r²SCAN predicts that Zn9Pd2Sr in I4_1/amd, No. 141 has a B0 of 90 GPa.
r²SCAN predicts that V2As4O15 in P21 has a B0 of 36 GPa.
GGA-PBEsol gives RhPd2 in I4/mmm a maximum atomic magnetic moment μ_max of 0.49 Bohr magnetons, a saturation magnetic polarisation Js of 0.25 T and a spin polarization ratio at the Fermi energy (absolute value) of 1 %.
r²SCAN gives the (3 3 1) surface of zincblende cobalt monoxide (remark: may be polar) a surface energy of 1.25 J m⁻².
a hydrogen-like model (on r²SCAN's band mass) gives the H interstitial in SnCdCu2SeS3 in Cm, No. 8 (remark: a hydrogen-like estimate) a donor ionisation energy (EC − ED) of 0.01 eV and a depth of the defect's deepest level from the nearer band edge of 0.01 eV.
DD-RSH-CAM with spin-orbit coupling predicts that MgBeSn2P4 in I-4 has a calculated VBM–CBM gap of 1.95 eV.
r²SCANh gives Mg2SiSe4 in Pnma, No. 62 an E_form of -1.12 eV atom⁻¹.
r²SCAN (on a learned potential's structures, which DFT didn't relax again where its forces were small, with any size correction from that potential's own relaxations) predicts that PtLa2O4 in Cmce, No. 64 has a diffusion barrier of interstitial copper along the most favourable path of 0.951 eV.
HSE06, as a correction to r²SCAN+rVV10 gives the (0001) surface of AlGeTe3 in P-31m, No. 162 an ionization energy (HSE06) of 5.70 eV and a HSE06 electron affinity of 4.04 eV.
GGA-PBEsol predicts that CrB-type GaSc has a mean atomic volume of 19.4 A^3/atom. As measured, it has a volume of 19.98 Å³/atom (diffraction).
r²SCAN+U predicts that NiMg7O8 in P4/mmm, No. 123 has an E_form of -2.83 eV atom⁻¹.
the study of doping limits (r²SCAN, against HSE06's band edges) predicts that lithium ditungstate in P-1, No. 2 has an EF − EV at the p-type doping limit of 2.17 eV.
r²SCAN gives Cu3Pd2Pr in Imm2, No. 44 (remark: 4f levels left out) a calculated VBM–CBM gap of 0.00 eV.
r²SCAN+U ΔSCF, scaled to measurement gives Sr4SiN4 in P-1, No. 2 an estimated E_abs (Ce³⁺, lowest 4f→5d) of 1.34 eV.
r²SCAN predicts that Ta4GeB in P4/nbm, No. 125 has a mean atomic volume of 15.2 A^3/atom.
r²SCAN gives Ca3In2O6 in Pmc21 a separation between the STH level and the top of the valence band of 1.76 eV and an EST(h⁺) of 0.724 eV.
r²SCAN predicts that Cu2SrSb2 in P4/nmm, No. 129 has a ΔE for the lowest-energy site swap of two unlike atoms of 1.68 eV.
r²SCAN gives Ga8Gd7PrO24 in Cm, No. 8 (remark: 4f moments left out; the magnetic order is undecided) a maximum atomic magnetic moment μ_max of 6.87 Bohr magnetons, a saturation magnetic polarisation Js of 0.18 T and an energetic preference for ferromagnetism over the lowest-lying alternative ordering of -1 meV per magnetic atom.
r²SCAN+U predicts that V2MgO5 in Cmcm, No. 63 (element: O, face: (0 1 0)) has an E_f(V_O) at the surface of 3.41 eV.
r²SCAN+rVV10 gives the (11-26) surface of CuPt-ordered In2SbAs in R3m a surface energy of 0.66 J m⁻².
HSE predicts that GaSiO3 in P-31m, No. 162 has a calculated minimum direct band gap of 5.44 eV and a calculated band gap with SOC of 5.44 eV.
r²SCAN+rVV10 gives the (2 1 3) surface of Si2BAs in I-42d, No. 122 (remark: may be polar) a surface energy of 1.72 J m⁻².
a calculation of effective masses (r²SCAN on HSE06+D3's structure, without spin-orbit coupling) predicts that Bi2In4Te9 in P21/m has a magnitude of the exchange splitting of the conduction band edge of 0.00 eV, an energy separation to the next conduction band at the CBM of 0.43 eV, a smallest energy separation to the next band among states near the valence band maximum of 0.01 eV, a smallest principal effective mass of holes of 0.62 m0, a largest principal effective mass of holes of 1.18 m0 and a depth of the highest opposite-spin valence state below the valence band maximum of 0.00 eV.
TASK predicts that SnGeO4 in Cmmm has a calculated TASK band gap indirectness (E_dir − Eg) of 0.00 eV.